DFT results

* Li5AuO4 (space group C2/m): HSE06 calculated bandgap 3.76 eV
* ordered GaSe0.75S0.25 (space group P63mc), biaxial ε_∥ = +1.2%, (0001) plane: HSE06+D3(BJ) mean atomic volume 23.3 Å³ per atom
* Ba2CoAgC (space group P4/mmm), at a pressure of 1.5 GPa: vdW-DF2 density of electronic states g(E) within roughly 0.2 eV on either side of the Fermi level 0.653 states/eV per atom
* lithium peroxide (LiO) (space group P-6m2): HSE06 calculated bandgap 4.10 eV; vs measured: LiO (P63/mmc): optical gap 3.0 eV (powder, 295 K, UV/Vis diffuse reflectance)
* Mg2GeSiP4 (space group I-4): HSE06 calculated E_g (direct) 2.099 eV
* GaSiTe3 (space group C2/m): rVV10 lowest ω_opt(Γ) (< 0 if imaginary) 40.67 cm^-1
* Sn3Ge4S3Se4 (space group R3m): PBEsol ΔE_f -0.33 eV atom⁻¹
* calcium oxide (CaO) (space group P63/mmc): r2SCAN (remark: without LO-TO splitting) highest optical phonon frequency at Γ 387 cm^-1; vs measured: CaO (Fm-3m): highest zone-centre phonon 295 cm⁻¹ (infrared dielectric response)
* Sr2Ag2PAs (space group P-6m2): HSE06 calculated bandgap 0.56 eV
* Sr2Pb4Sb3As (space group Cm): HSE06 calculated E_g (direct) 0.395 eV
* SiBiSe3 (space group P-31m): r²SCAN+rVV10 (remark: doubtful: it includes the strain energy of another functional's geometry) ΔE_f -0.47 eV atom⁻¹
* Ca2ScTaO6 (space group I4/m): WC calculated E_g (direct) 3.614 eV
* Sr2Cu2In (space group Immm): PBEsol density of electronic states g(E) within roughly 0.2 eV on either side of the Fermi level 0.565 states/eV per atom, Hill-averaged shear modulus G_H 20.98 GPa, Hill-averaged Young's modulus 54.20 GPa, Poisson's ratio ν_H in the Hill approximation 0.292, longitudinal acoustic velocity (polycrystalline average) 3.556 km/s, isotropic aggregate V_S 1.928 km/s
* Sc4HfZrCo6 (space group I4/mmm): r2SCAN density of electronic states g(E) within roughly 0.4 eV on either side of the Fermi level 0.392 states/eV per atom, DOS spin polarization near E_F 37.45 %, largest on-site spin moment 1.171 μ_B
* B2Al4P5As (space group P3m1), biaxial ε_∥ = -0.75%, (0001) plane: HSE06 out-of-plane strain ε_⊥ for the (0001) orientation 0.324 %
* Al3GaAsSb3 (space group Pmm2): PET-MAD-S 1.6 (machine-learned potential) bulk modulus B 51 GPa